When NaZn2GaO4 (space group I-42m) (-1% biaxial strain in the (110) plane) is calculated with HSE06, the computed band gap is 3.36 eV. We ran PBEsol on Ga₂Al₃N₅ (space group I4/mmm, tetragonal) (+1.2% [110]/[001] shear strain) and found that its computed band gap is 1.92 eV. Experiment gives Al0.6Ga0.4N (alloy, wurtzite, P63mc) a band gap of 4.72 eV (film, 295 K, optical transmission). When Cs₂CuCl (space group Cmcm, orthorhombic) (keeping the Cs₂AgCl lattice) is calculated with PET-MAD-S 1.6 (machine-learned potential), the lowest optical phonon at the zone centre (negative if imaginary) is 15.82 cm⁻¹. When CsK₃Cl₄ (space group Cmmm, orthorhombic) ((010)-plane biaxial strain: +1.5%) is calculated with HSE06, the longest distance from Cl to its first shell of neighbours is 3.435 Å and the strain normal to the (010) plane is -0.515 %. When CsRbPdH₄ (space group P-4n2, tetragonal) is calculated with r²SCAN, the mean electronic relative permittivity is 2.742, the long-wavelength refractive index (mean over directions) is 1.656 and the birefringence (extraordinary less ordinary index) is 0.019. When RbLi₅O₆ (space group Imm2, orthorhombic) is calculated with PBEsol, the formation energy is -1.29 eV/atom. When BaPt₂As (space group I-42d, tetragonal) is calculated with HISS (remark: doubtful), the density of states within about 0.2 eV of the Fermi level is 0.189 states/eV per atom. We ran PET-OMat-S (machine-learned potential) on strontium metasilicate (space group R-3, rhombohedral) and found that its volume is 12.0 Å³/atom. As measured, SrSiO3 (C2/c) has a volume of 14.92 Å³/atom (293 K, diffraction).